Simulation summary

r2SCAN+U gives Bi6Mg26Th4O43 (P-1) an atomic volume of 11.9 Å³ per atom.
r²SCAN gives gamma-Ge3N4 an atomic volume of 10.0 Å³ per atom.
r²SCAN predicts that orthorhombic CuLi2I3 (Cmc21) has an atomic volume of 30.9 Å³ per atom.
HSEsol predicts that monoclinic TaLaO4 has an atomic volume of 13.3 Å³ per atom. Measurements on TaLaO4 (P21/c) find a volume of 13.59 Å³/atom (diffraction).
r2SCAN+rVV10 gives orthorhombic Rb3Mg3CH3Br8 (Pnma) an atomic volume of 24.6 Å³ per atom.
r²SCAN gives BaCa2H5F (P321) an atomic volume of 14.5 Å³ per atom.
r2SCAN+rVV10 predicts that tetragonal Ga2MgBa (I41/amd) has an atomic volume of 30.9 Å³ per atom.
HSEsol predicts that orthorhombic IrCs20As3S16F8 (Amm2) has an atomic volume of 35.2 Å³ per atom.